Calculated properties

Formula  Symmetry  Case  Theory  Calculated minimum direct band gap [eV]  observed
orthorhombic tantalum oxide (Ta2O5)  Pmmn, No. 59  -  LDA  2.849  Ta2O5 (Amm2): band gap 4.0 eV (powder, diffuse reflectance)
hexagonal magnesium zinc oxide (MgZnO2)  P-6m2, No. 187  biaxial ε_∥ = -1.5%, (10-10) plane  r²SCAN+D3(BJ)  2.592  MgZnO2 (alloy, P63mc): band gap 4.5 eV (film)
cubic O3PbTi  -  -  PBE0  3.456  -
cubic sodium iodide (NaI)  Fm-3m, No. 225  -1.5% strain applied along the [111] axis  GW (G0W0 from LDA)  5.581  unstrained NaI (Fm-3m): band gap 5.96 eV (from Wannier series limit, n=1 and 2 lines, optical exciton series)